DFT results

- TiGeSi [C2/c], (001) surface, 4.3 Å film: DFT (LDA) electronic density of states near the Fermi level (within about 0.2 eV) 0.783 states/eV per atom
- wurtzite MgO [P63mc], (10-10) surface, 14.3 Å film: DFT-r2SCAN calculated energy band gap 3.5 eV [expt.: bulk MgO (Fm-3m): band gap = 7.7 eV (approximate)]
- rhombohedral zinc indium sulfide [R3m]: r²SCAN+rVV10 calculated energy band gap 0.6 eV [expt.: optical gap = 2.99 eV (from a fit that assumes a direct allowed transition, at 91 K, by optical absorption, on a single crystal)]
- NbWSe3Te [P3m1], V_W (q = 0) defect, 24-atom cell: rev-vdW-DF2 avg. 1NN radial relaxation around the defect (+ outward, − inward) 0.011 Å, largest atomic shift in the host crystal 0.299 Å
- Si2C3 [R-3m], B_C defect (next to 4 Si), 5.56% B: DFT-PBEsol cell length a 3.006 Å, lattice parameter c 36.99 Å, mean dopant–neighbour distance over the 4 closest atoms 1.886 Å, change in cell volume per atom 1.233 %
- CsGaSe3 [P21/c], (010) surface, 19.2 Å film: PBE0@PBE CBM depth below vacuum 1.8 eV
- AgInSTe [R3m], neutral Ag-on-Te antisite, 28-atom cell: DFT-PBEsol avg. 1NN radial relaxation around the defect (+ outward, − inward) -0.086 Å, largest atomic shift in the host crystal 0.158 Å
- ordered Ge0.5Si0.5O2(001) slab [P21/c], 7.0 Å film: DFT-PBEsol calculated smallest valence-to-conduction band gap at the same k-point 2.920 eV
- PbMnCl2I2 [P2/m], sheet, 1 layer: DFT-HSE06 highest spin moment of any atom 4.565 μB
- SnGeSi2O8 [C2], V_O (q = 0) defect (site 3 of 4), 24-atom cell, from the pure elements: DFT-PBE (remark: doubtful: it includes the strain energy of another functional's geometry) defect formation energy 3.6 eV
- Al7MnZr4 [Amm2]: DFT (LDA) (remark: doubtful: it includes the strain energy of another functional's geometry) ΔH_mix relative to ZrMn2 (P63/mmc) and ZrAl2 (P63/mmc) 27.31 meV atom⁻¹
- PtIrGe2 [Pmn21]: DFT-r2SCAN cell length a 3.683 Å, lattice parameter b 5.551 Å, lattice parameter c 6.234 Å, theoretical density 13.88 g/cm^3, average distance from each atom to its closest neighbor 2.473 Å, shortest interatomic distance 2.459 Å